Calculated properties

When TiHfSi [P4/nmm, #129] is calculated with r2SCAN+rVV10 (remark: doubtful: it includes the strain energy of another functional's geometry), the formation energy is -0.44 eV per atom.
We ran r²SCAN on A15 SnTa3 (at 6 gigapascals) and found that its density of states within about 0.2 eV of the Fermi level is 1.054 states/eV per atom.
We ran GGA-PBEsol on InRbS2 [R-3m, #166] and found that its volume is 24.8 Å³ per atom. Experimentally, InRbS2 (C2/c) has a volume of 29.33 Å³/atom (diffraction).
We ran r²SCAN on PdMn [P4/mmm, #123] (remark: not the ground state; doubtful: it relaxed to a cell whose proportions differ from the given one's by over 8%) and found that its density of states within about 0.2 eV of the Fermi level is 0.375 states/eV per atom, its mean Fermi velocity is 7.164 10⁵ m/s, its spin polarisation near the Fermi level is -22.59 % and its largest spin moment on one atom is 4.236 μB. Experimentally, PdMn (CuAuI type, P4/mmm) has an ordered moment of 4.4 μB (for Mn, 298 K, neutron diffraction).
When Cu4Al3 [I4/mmm, #139] (-1% uniaxial strain parallel to [001]) is calculated with AM05, the density of states within about 0.2 eV of the Fermi level is 0.192 states/eV per atom.
When MgCd2SnS4 [Imm2] is calculated with HSE06 (remark: doubtful: it includes the strain energy of another functional's geometry), the formation energy is -0.48 eV per atom.
We ran GW (G0W0@r2SCAN) on Ga2ClBr5 [Pm] (remark: doubtful: differences from other cells or methods may come from unequal k-meshes, smearings or other settings) and found that its calculated smallest direct gap is 6.494 eV.
When La4SiGeBr4 [P2/m, #10] (under +2.4% shear between [100] and [010]) is calculated with B1WC, the calculated smallest direct gap is 0.916 eV.